Computed values

| Crystal | Symmetry | expt. | Method | Remark | Result |
|---|---|---|---|---|---|
| cubic Laves phase PrPt₂ | - | - | r2SCAN-L | - | formation energy per atom -1.05 eV atom⁻¹ |
| BiMn2O5 | Pbam | - | r²SCAN | - | m_spin(Mn) 3.18 Bohr magnetons |
| SrGa₂O₄ (strontium gallate) | P2₁/c | - | PBE | - | lattice parameter a 8.479 Å; cell length b 9.112 Å; c 10.827 Å; β angle 94.07 deg |
| skutterudite rhodium triarsenide | - | bulk modulus 130 GPa (skutterudite) | PBE+D3 | - | bulk modulus 127 GPa |
| S3 Sn1 Zr1 | Pnma | highest zone-centre phonon 331.5 cm⁻¹ (single crystal, 5 K, Raman) | r2SCAN+rVV10, harmonic | without LO-TO splitting | highest-frequency Γ mode without LO–TO splitting 337 cm-1 |
| C15 CaAl₂ | Fd3̄m | volume 21.49 Å³/atom (diffraction) | HSE06 | - | mean atomic volume 21.5 Å3/atom |
| SrBi2O6 | P-31m | volume 15.77 Å³/atom (diffraction) | BEEF-vdW | - | mean atomic volume 16.9 Å3/atom |
| Co3 Lu1 | R3̄m | - | RPBE | - | mean atomic volume 14.5 Å3/atom |